[DFT (LDA)] hexagonal-diamond germanium, under biaxial strain of +2.4% in the (0001) plane (remark: without LO-TO splitting): highest Γ-point phonon frequency = 290 1/cm [experimental value: unstrained Ge (4-layer polytype, P63/mmc): highest zone-centre phonon 299 cm⁻¹ (powder, Raman)]
[DFT-PBE] rhombohedral AlBN2 (No. 160), under biaxial strain of +0.5% in the (0001) plane (remark: without LO-TO splitting): highest Γ-point phonon frequency = 1005 1/cm
[SevenNet-l3i5 (machine-learned potential)] Al3InO6 (R3) (remark: without LO-TO splitting): highest Γ-point phonon frequency = 694 1/cm
[rigid-ion Morse (force field)] MgMnO2 (P3m1) (remark: not the ground state; without LO-TO splitting): highest Γ-point phonon frequency = 573 1/cm
[MACE-MPA-0 (machine-learned potential)] Nb4VN5 (I4/mmm) (remark: without LO-TO splitting): highest Γ-point phonon frequency = 499 1/cm
[optB88-vdW] WC-type MoN (P-6m2) (remark: without LO-TO splitting): highest Γ-point phonon frequency = 473 1/cm
[MACE-MPA-0+D3(BJ) (machine-learned potential)] BiGa2N3 (Imm2) (remark: without LO-TO splitting): highest Γ-point phonon frequency = 577 1/cm
[DFT (LDA)] Fe2CoNi (P4/mmm) (remark: without LO-TO splitting): highest Γ-point phonon frequency = 308 1/cm
[PET-MAD-S 1.6 (machine-learned potential)] monoclinic SnSi3C2Ge2 (No. 6) (remark: without LO-TO splitting): highest Γ-point phonon frequency = 814 1/cm
[PET-OMat-S (machine-learned potential)] Zr2HfCN2 (I4/mmm) (remark: without LO-TO splitting): highest Γ-point phonon frequency = 561 1/cm
[DFT-PBEsol] orthorhombic perovskite SZO (No. 62) (remark: without LO-TO splitting): highest Γ-point phonon frequency = 777 1/cm
[DFT (LDA)] zinc blende Sn0.5Ge0.5, under biaxial strain of +3% in the (001) plane, other dimensions fixed (remark: without LO-TO splitting): highest Γ-point phonon frequency = 222 1/cm